Calculated properties

According to HSE06, Ag2Cr2Se6Ti (No. 162) has a calculated electronic band gap of 1.0 eV. According to HSE06, Br6Na2Zr (No. 162) has a calculated electronic band gap of 3.9 eV. According to HSE06, Hf4ON (P21/c) has a calculated electronic band gap of 0.0 eV. According to HSE06, Na2YPuO4 (P2/m) has a calculated electronic band gap of 2.7 eV. At the r2SCAN level, CuO4P (No. 82) shows a calculated electronic band gap of 0.5 eV. At the HSE06 level, BiO7Y3 (No. 2) shows a calculated electronic band gap of 3.0 eV. According to HSE06, Ge3La4 (No. 220) has a calculated electronic band gap of 0.0 eV. At the r2SCAN level, Nb2Ti5Zr (No. 42) shows a calculated electronic band gap of 0.0 eV. At the HSE06 level, fergusonite NbO4Sm (remark: 4f levels left out) shows a calculated electronic band gap of 5.2 eV. Measurements on it find a band gap of 4.95 eV (monoclinic fergusonite, powder, UV-vis diffuse reflectance). At the HSE06 level, BaH4Sr (No. 123) shows a calculated electronic band gap of 1.7 eV. According to r2SCAN, Er2Mg (No. 139) (remark: 4f levels left out) has a calculated electronic band gap of 0.0 eV. According to HSE06, N4Ra4U (No. 12) has a calculated electronic band gap of 0.0 eV.